Calculated properties

P substituting for O (site 7 of 8) in MgZn7O8 (P3m1) (1 in 24) was studied in r2SCAN meta-GGA, where its calculated largest spacing between adjacent energy levels near the Fermi level equals 0.598 eV and its calculated energy gap between occupied and unoccupied states equals 0.000 eV. A (110)-oriented surface of fcc Ti (5.7 Å film) was studied in DFT (PBEsol), where its specific surface energy equals 2.11 J m⁻². Experiment gives Ti (P63/mmc) a mean surface energy of 1.7 J/m². Within PBEsol+D3(BJ), rock-salt CsCl is found to have a calculated lowest direct bandgap of 5.101 eV. Experiment gives CsCl (Pm-3m) a band gap of 8.3 eV. MgZnGeO4 (C2/m) was studied in DFT (PBE), where its a-axis length equals 10.53 Å, its lattice parameter b equals 6.097 Å, its unit-cell parameter c equals 5.029 Å and its conventional unit-cell parameter β equals 90.02 degrees. Within HSE06 hybrid DFT, In4AlSb5 (Cm) is found to have a calculated bandgap energy of 0.64 eV. V_Ga (q = 0) (site 3 of 3) in ordered In₀.₅Ga₀.₅P (Pm) (24-atom cell, from the pure elements) was studied in DFT (PBEsol) (remark: doubtful), where its energy of formation equals 4.01 eV. Within r2SCAN meta-GGA, ordered PbTe₀.₇₅Se₀.₂₅ (Pmmm) is found to have a volumetric mass density of 7.979 g/cc, a mean nearest-neighbor separation of 3.192 Å, an a-axis length of 4.557 Å, a lattice parameter b of 6.461 Å, a unit-cell parameter c of 9.122 Å and an average nearest-neighbor distance around Te (CN = 6) of 3.246 Å. Sn_Al in AlInS₃ (R3̄) (1 in 6) was studied in DFT (PBEsol), where its energy of substitution equals 2.46 eV. A (0001)-oriented surface of ordered Si₀.₅Sn₀.₅ (P6̄m2) (13.9 Å film, hydrogen-capped) was studied in DFT (PBEsol), where its EA equals 4.10 eV. A (100)-oriented surface of FeMoP (Pnma) (11.8 Å film) was studied in DFT (PBE) (remark: doubtful), where its mean nearest-neighbor separation equals 2.286 Å, its slab thickness between the outermost nuclei equals 11.48 Å and its shortest interatomic contact equals 2.160 Å. Within r2SCAN+D3(BJ), an atomically thin sheet of hexagonal GaS (2 layers) is found to have a mean nearest-neighbor separation of 2.326 Å, a thickness d from the bottommost to the topmost atom of 12.36 Å and a mean spacing of neighbouring layers of 7.781 Å. Within DFT (PBE), S_N in sinoite (Si₂N₂O) (1 in 12) is found to have a net spin magnetic moment per cell of 1 μB and a max. atomic spin moment ms of 0.718 μB.